## NiCaPN, (100)-oriented film, about 7 Å thick (on the ordered crystal's own axes), with Ba for the outermost Ca
r2SCAN meta-GGA results
average DOS within approximately ±0.2 eV of the Fermi level: 0.375 states/eV per atom

## Rh2InSi [P4/mmm]
r2SCAN meta-GGA results
length of lattice vector a: 2.897 angstrom
cell length c: 6.984 angstrom

## SrTiSi2O7 [Cmcm], Fe substituting for Ti, 1 in 4
DSH results
theoretical largest eigenvalue gap in the neighborhood of the Fermi level: 5.864 eV
theoretical energy of the lowest unoccupied state relative to the highest occupied state: 5.864 eV
net μ_spin per cell: 4 Bohr magnetons
highest spin magnetic moment among all atomic sites: 3.953 Bohr magnetons

## Nb3NiS6 [P6322], Ga substituting for Ni, 1 in 4
PET-OMat-S (machine-learned potential) results
substitution energy E_sub: -0.22 eV

## Bi2Ag2O2SSe [P4mm], Sb replacing Bi (site 2 of 2), 1 in 8
SevenNet-l3i5+D3(BJ) (machine-learned potential) results
substitution energy E_sub: 0.07 eV

## AuYLaSi3 [Fmmm], neutral interstitial Si, 24-atom cell, from the pure elements
r2SCAN meta-GGA results
defect formation energy: 2.58 eV

## Co2ZrSi2 [I4/mmm], Bi substituting for Zr, 1 in 5
TM results
average DOS within approximately ±0.4 eV of the Fermi level: 0.555 states/eV per atom

## rhombohedral double perovskite TaBiBa2O6, Cs replacing Ba, 1 in 8
HSE06 hybrid DFT results
theoretical largest eigenvalue gap in the neighborhood of the Fermi level: 3.773 eV
theoretical energy of the lowest unoccupied state relative to the highest occupied state: 0.000 eV
measured: TaBiBa2O6 (R-3): band gap 3.2 eV (film, 40 nm, optical absorption)